{"formula": "Zr2Si", "sg": "I4/mcm, tetragonal", "xc": "DFT-r2SCAN", "volume per atom [Å3/atom]": 19.4, "measured": "volume 19.29 Å³/atom (diffraction)"}
{"formula": "Cs2GeO2Se", "sg": "Pbcm, orthorhombic", "xc": "r2SCAN+rVV10", "volume per atom [Å3/atom]": 27.0}
{"formula": "SrAu2Al2", "sg": "I4/mmm, tetragonal", "xc": "DFT-r2SCAN", "volume per atom [Å3/atom]": 21.5}
{"formula": "SrPd2Si2", "sg": "I4/mmm, tetragonal", "xc": "DFT-r2SCAN", "volume per atom [Å3/atom]": 18.5}